Calculated properties

Experiment gives Eu2SiO4 (Pnma) a volume of 14.10 Å³/atom (diffraction). r2SCAN predicts that α′-europium orthosilicate has a volume of 14 Å³/atom.
evGW0 predicts that Ge8Se7S in P-1 has a computed band gap of 1.6 eV.